Simulation summary

SCAN+rVV10 gives In<sub>3</sub>GaN<sub>3</sub>Sb [P3m1, trigonal] a formation energy from the elements of -0.09 eV atom⁻¹.
DFT-LDA predicts that Pb5SnSe6 [P-3m1] (remark: doubtful: the gap is so narrow that the bands may be crossed or inverted) has a calculated E<sub>g</sub>^dir of 0.094 eV.
PET-MAD-S 1.6 (machine-learned potential) predicts that mitrofanovite Pt<sub>3</sub>Te<sub>4</sub> (remark: doubtful: it includes the strain energy of another functional's geometry) has a formation energy from the elements of -0.41 eV atom⁻¹.
r²SCAN predicts that CsI3 [R-3m] has a formation energy from the elements of -1.06 eV atom⁻¹. As measured, CsI3 (Pnma) has a formation enthalpy of -361.9 kJ/mol (298.15 K, National Bureau of Standards evaluation of measurements).
SevenNet-0 (machine-learned potential) predicts that Ag<sub>4</sub>CuAl<sub>3</sub> [P2/m, monoclinic] (remark: without LO-TO splitting) has a top zone-centre optical mode of 260 1/cm.
GGA-PBEsol gives Rh<sub>5</sub>Ni<sub>3</sub> [I-4m2, tetragonal] a density of states N(E) averaged over approximately E<sub>F</sub> ± 0.2 eV of 1.583 states/eV per atom, a spin polarisation of the electronic states near the Fermi level of -3.57 % and a highest spin moment of any atom of 0.655 Bohr magnetons.
DFT-LDA gives Zr<sub>2</sub>Sn<sub>3</sub>S<sub>6</sub>Se<sub>4</sub> [P3m1, trigonal] (remark: doubtful: it includes the strain energy of another functional's geometry) a formation energy from the elements of -0.87 eV atom⁻¹.
RPA@r²SCAN gives GeSi5N8 [I-4] (remark: doubtful: it includes the strain energy of another functional's geometry) a formation energy from the elements of -0.93 eV atom⁻¹.